crystal	symmetry	case	method	remark	result	measured
Sr$_3$BaTe$_2$Se$_2$	P4/nmm	-	r2SCAN+rVV10	-	enthalpy of formation -2.20 eV/atom	-
Ga$_2$Te$_3$	P4$_2$/mnm	-	r2SCAN+rVV10	-	theoretical electronic band gap 0.28 eV	Ga2Te3 (defect zincblende, F-43m): band gap 1.35 eV
MoTi$_5$Sb$_3$	P6$_3$/mcm	-	r²SCAN	-	bulk modulus 127 GPa	-
Al$_6$AgLi	Fm$\bar{3}$m	-	r²SCAN	-	V/N 16.2 Å³ per atom	-
AsP3S6	Pc	-	HSE06+D3	-	V/N 21.3 Å³ per atom	-
Nb$_2$Ga$_2$Sr$_3$BaO$_{12}$	P4/nmm	-	r²SCAN	-	ρ 6.10 g/cc; atomisation energy per atom 5.97 eV/atom	-
Rb$_2$AlO$_4$B	P$\bar{6}$	-	r²SCAN	-	ρ 3.08 g/cc; atomisation energy per atom 5.32 eV/atom	-
SnAuPt$_5$Ni$_{26}$Ge$_{30}$B	Pm	slab: large	r²SCAN	-	adsorption energy of H$_2$O calculated with the r²SCAN functional -0.53 eV	-
Ag2SnF6	P-31m	-	r2SCAN+rVV10	-	total magnetic moment per atom 0.00 Bohr magnetons per atom	-
Ga$_4$Pt$_3$Fe	R3	-	r²SCAN	the magnetic order is undecided	largest site-resolved magnetic moment 2.59 Bohr magnetons; magnetisation μ$_{0M}$ 0.00 T; absolute DOS spin polarization at E$_F$ 0.00 %; magnetic energy difference ΔE = E$_{other}$ − E$_{FM}$ (lowest-energy other order) -3 meV per magnetic atom	-
Bi$_4$Cu$_3$La$_3$	I$\bar{4}$3d	-	r2SCAN+rVV10	-	total magnetic moment per atom 0.00 Bohr magnetons per atom	-
HgCu$_2$TeI$_2$	Cmc2$_1$	-	r2SCAN+rVV10	-	theoretical electronic band gap 1.21 eV	-
kappa-phase Mo$_4$Zr$_9$O$_3$	-	-	r²SCAN	-	enthalpy of formation -1.18 eV/atom	-
Bi$_2$Ca$_7$SiO$_6$	Cmcm	-	r²SCAN	-	V/N 19.7 Å³ per atom	-
W$_2$Ta$_2$Sc$_3$RbO$_{16}$	P2/c	-	G₀W₀@r2SCAN	-	theoretical QP gap at the G0W0 level 5.44 eV	-
Ba-I	-	-	r²SCAN	-	enthalpy of formation 0.00 eV/atom	-
TaAsO5	C2	-	r2SCAN, harmonic	-	min ω$_{opt}$(Γ) (r2SCAN, < 0 if imaginary) 94 cm-1; highest Γ-point phonon frequency without LO-TO splitting (r2SCAN) 1020 cm-1; lowest phonon frequency at cell-doubling wave vectors from r2SCAN (negative values denote imaginary modes) 31 cm-1; largest imaginary phonon frequency (r2SCAN, given as negative, 0 if none) 0 cm-1; maximum phonon frequency (r2SCAN) 1038 cm-1; average phonon frequency (r2SCAN) 407 cm-1	-
(0001)-oriented Pt$_2$Ir$_5$Ni$_2$ surface	P$\bar{3}$m1	slab: large	r²SCAN	-	ΔE_H* (r2SCAN) -0.06 eV; ΔE_O* (r2SCAN) 2.33 eV; E$_{ads}$(H) − E$_{ads}$(O) (r2SCAN) -2.39 eV	-
BIBO (BiB$_3$O$_6$)	-	-	HSE	-	theoretical direct gap E$_g$^dir 5.80 eV; theoretical fundamental gap including spin–orbit effects 4.93 eV; ρ 4.72 g/cc; formation energy with respect to competing phases -3 meV atom⁻¹	band gap 4.55 eV (single crystal), density 4.9 g/cm³
hexagonal TaSi$_2$	-	-	r²SCAN	-	shear modulus G 157 GPa; modulus of elasticity 371 GPa	shear modulus 151 GPa (295 K, resonant ultrasound spectroscopy), Young's modulus 357 GPa
Sc$_5$Zn$_6$N$_9$	R$\bar{3}$m	neutral vacancy on the N sublattice (VN), N-rich	r²SCAN	-	E$_{form}$ 0.36 eV	-
Pt$_3$Ni$_2$	I4/mmm	-	r²SCAN	-	V/N 13.6 Å³ per atom	-
Be13BCl5F24	Cm	-	r²SCAN	-	total magnetic moment per atom 0.00 Bohr magnetons per atom	-
MgSnO3	R3c	(10-14) surface	r²SCAN	may be polar	surface energy per unit area 1.98 J/m^2	-
SnAlLa$_5$BaN$_2$	P4/mmm	-	r²SCAN	-	V/N 27.6 Å³ per atom	-
Al$_3$CuNi$_2$	P$\bar{3}$m1	-	r²SCAN	-	shear modulus G 83 GPa; modulus of elasticity 212 GPa	-
Ir$_{15}$Os$_3$W$_{14}$	P1	-	r²SCAN	-	enthalpy of formation -0.29 eV/atom	-
Co$_2$FeMn	P4/mmm	-	r²SCAN	-	total magnetic moment per atom 2.27 Bohr magnetons per atom	-
RaSi$_2$S$_5$	Fd$\bar{3}$m	-	r²SCAN	-	bulk modulus 31 GPa	-
Ni5Pt3O12	R3c	-	r²SCAN	the magnetic order is undecided	largest site-resolved magnetic moment 1.51 Bohr magnetons; magnetisation μ$_{0M}$ 0.46 T; absolute DOS spin polarization at E$_F$ 100 %; magnetic energy difference ΔE = E$_{other}$ − E$_{FM}$ (lowest-energy other order) 2 meV per magnetic atom	-
(110)-oriented BeMgSe$_2$ surface	Pna2$_1$	-	r2SCAN+rVV10	-	surface energy per unit area 0.55 J/m^2	-
In$_4$Mn$_{12}$B$_3$	Im$\bar{3}$m	-	r²SCAN	-	enthalpy of formation -0.11 eV/atom	-